According to r²SCAN, cobalt metaborate [C2/c] (ferromagnetic alignment) has a largest local magnetic moment (spin contribution) of 2.664 μ_B.
At the mTASK level, ScVNO [P4/mmm] (same cell size and shape as LuVNO) shows a largest local magnetic moment (spin contribution) of 2.654 μ_B.
According to PBEsol, Ce2O2S [P-3m1] (ε_biax = +3% in the (0001) plane, all other strains zero) has a largest local magnetic moment (spin contribution) of 0.811 μ_B, an elastic strain energy of 24.44 meV per atom and a mean in-plane stress σ∥ (positive = tensile) of 6.780 GPa.
According to TASK, MgMnW2O8 [P2] (ferromagnetic alignment) has a largest local magnetic moment (spin contribution) of 4.522 μ_B.
According to r²SCAN, U3ReO12 [Im-3m] (+2.25% isotropic strain within the (110) plane) (remark: doubtful: the cells may be in different spin or electronic states, so their differences needn't come from the stated change) has a largest local magnetic moment (spin contribution) of 0.885 μ_B and an elastic strain energy of -0.439 meV per atom.
At the LDA level, NiAl2S4 [C2/m] shows a largest local magnetic moment (spin contribution) of 0.724 μ_B.
According to GAM, Ag2FeSiS4 [Pc] (↑↑↓↓ spin order) has a largest local magnetic moment (spin contribution) of 3.280 μ_B and a relative energy ΔE (FM start = 0) of 0.266 meV per Fe atom.
According to PBEsol, CoO [F-43m] (spins up-up-down-down) (remark: doubtful) has a largest local magnetic moment (spin contribution) of 1.774 μ_B. Experimentally, CoO (Fm-3m) has an ordered moment of 3.98 μB (for Co).
According to r2SCAN0, ScNiO3 [Pnma] (ferromagnetic) has a largest local magnetic moment (spin contribution) of 1.190 μ_B.
At the LAK level, Hf2TaTiO8 [C222] shows a largest local magnetic moment (spin contribution) of 0.850 μ_B.
At the HSE06 level, MgMn2PbO6 [R3] shows a largest local magnetic moment (spin contribution) of 3.443 μ_B.
At the PBEsol level, RbCoBiCl6 [P312] (ferromagnetic) shows a largest local magnetic moment (spin contribution) of 2.436 μ_B.
At the TASK level, CuV2O6 [P-1] shows a largest local magnetic moment (spin contribution) of 0.652 μ_B. Experimentally, it has an ordered moment of 0.7 μB (triclinic, for Cu, 0 K, powder neutron diffraction with NMR extrapolation).
At the PBEsol+SOC level, CaCe2O4 [Fd-3m] shows a largest local magnetic moment (spin contribution) of 0.857 μ_B and a magnitude of the largest atomic orbital magnetic moment of 0.611 μ_B.
According to LDA, CdMnSe2 [Cm] (+1.6% biaxial strain in the (001) plane) has a largest local magnetic moment (spin contribution) of 4.075 μ_B.
At the r2SCAN+rVV10 level, CsRbReO4 [I-4] shows a largest local magnetic moment (spin contribution) of 0.603 μ_B.